Computed values

Formula, Symmetry, System, Method, Remark, Result, experiment
Ga2PSb, R3m, "biaxial ε∥ = +1%, (0001) plane", DFT-PBE, -, density of states within about 0.2 eV of the Fermi energy 0.052 states/eV per atom; strain energy per atom 1.760 meV per atom; mean in-plane stress σ∥ (positive = tensile) 1.210 GPa, -
In2Al2S3Se, Pm, -, DFT-PBEsol, -, hole conductivity effective mass (directional harmonic mean) 0.510 mₑ, -
smithsonite (ZnCO3), R-3c, -3.6% axial strain along [0001] at fixed cross-section, DFT-PBEsol, without LO-TO splitting, highest optical phonon frequency at Γ 1425 cm-1, "unstrained ZnCO3 (R-3c): highest zone-centre phonon = 1408 cm⁻¹ (powder, Raman)"
HgBr, I4/mmm, -, rev-vdW-DF2, -, enthalpy of formation -0.56 eV atom⁻¹, formation enthalpy = -206.9 kJ/mol for Hg2Br2 (compiled standard thermodynamic table)
ScInSi2O7, C2, +2% biaxial strain in the (010) plane, DFT-PBEsol, -, electron effective mass m* 0.51 mₑ, -
LaYAl2O6, Fm-3m, -, DFT-PBE, -, calculated electronic band gap 3.15 eV, -
Mo2SSe3, P3m1, +1.2% uniaxial strain along [0001], DFT (LDA), -, calculated electronic band gap 0.50 eV, -
BiP3Se2Te4, Imm2, P = 4 GPa, PW91, -, density of states within about 0.2 eV of the Fermi energy 0.531 states/eV per atom, -
Al3AsSb2, P3m1, "+3% biaxial strain in the (11-20) plane, other dimensions held", DFT-PBE, -, average nearest-neighbor distance ⟨dNN⟩ 2.633 angstrom; minimum first-shell distance around Sb 2.696 angstrom; distance from antimony to the furthest atom in its first coordination sphere 2.763 angstrom, -
Ba3SrNb2O9, P6_3/mmc, -, DFT-PBEsol, -, hole conductivity effective mass (directional harmonic mean) 2.342 mₑ, -
Mo2SeS3, -, 2D slab, Stillinger-Weber (force field), without LO-TO splitting, highest optical phonon frequency at Γ 498 cm-1, -
Fe2MoO4, Imma, -, DFT-r2SCAN, -, total magnetic moment per atom 0.29 μ_B/atom, "Fe2MoO4 (inverse spinel, Fd-3m): saturation moment per atom = 0.0257 μB (0 K)"